| Crystal | Symmetry | Case | experiment | Method | Remark | Result |
|---|---|---|---|---|---|---|
| AlY3N4 | R-3m | cell parameters taken from Y3ScN4 | - | LDA | - | shear modulus (Hill average) 74.55 GPa; Young's modulus (Hill average) 192.3 GPa; elastic constant C11 274.5 GPa; elastic constant C12 118.0 GPa; elastic constant C13 62.22 GPa |
| InGaAl2O6 | P-3m1 | - | - | PBE+D2 | - | electron effective mass 0.29 electron masses |
| chalcopyrite copper thiogallate | - | - | density = 4.35 g/cm³ (gallite, calculated from X-ray cell), a = 5.36, c = 10.49 Å (tetragonal) | PBEsol | - | density 4.406 g/cm³; mean distance to the nearest neighbour 2.285 Å; lattice constant a 5.310 Å; lattice constant c 10.55 Å; mean distance from the S site to its 4 nearest neighbours 2.295 Å |
| TiSiO4 | C2 | +1.5% uniaxial strain along [001] | - | r2SCAN | - | lattice constant a 9.105 Å; lattice constant b 5.145 Å; lattice constant c 9.189 Å; density 2.161 g/cm³; mean distance to the nearest neighbour 1.693 Å; shortest distance from Si to its first shell of neighbours 1.614 Å |
| Zn2SeTe | R3m | - | - | LDA | - | formation energy -0.4 eV per atom |
| LiCo4PBi2 | P4/mmm | - | - | PBEsol | doubtful | density of states within about 0.2 eV of the Fermi level 1.115 states/eV per atom; spin polarisation near the Fermi level -15.23 % |
| Ti3Sr2BaO9 | P-3m1 | - | - | PBEsol | - | elastic constant C33 338.8 GPa; elastic constant C44 114.5 GPa; Poisson's ratio (Hill average) 0.238; longitudinal speed of sound in a polycrystal 7.835 km/s; transverse speed of sound in a polycrystal 4.593 km/s; elastic Debye temperature 661.0 K |
| MgAgSb (magnesium silver antimonide) | F-43m | under biaxial strain of +1.2% in the (001) plane | - | PBEsol | without LO-TO splitting | highest zone-center phonon 185 cm⁻¹ |
| CaPbNb2O6 | P4/mmm | - | - | MACE-MPA-0 (machine-learned potential) | - | bulk modulus 171 GPa |
| TaNaS3 | C2/m | at 2 gigapascals | - | r2SCAN | - | enthalpy relative to the R3m structure -185.6 meV/atom |
| orthorhombic SnWO4 | - | under biaxial strain of -2.4% in the (010) plane | SnWO4 (Pnna): a = 5.627, b = 11.649, c = 4.997 Å (diffraction, on the paper's own axes) | r2SCAN | - | lattice constant a 5.481 Å; lattice constant b 11.92 Å; lattice constant c 4.892 Å; density 7.619 g/cm³; mean distance to the nearest neighbour 1.911 Å; shortest distance from Sn to its first shell of neighbours 2.177 Å |
| Ga2PSb | P3m1 | - | - | PET-OMAD-S (machine-learned potential) | - | volume 24 Å³ per atom |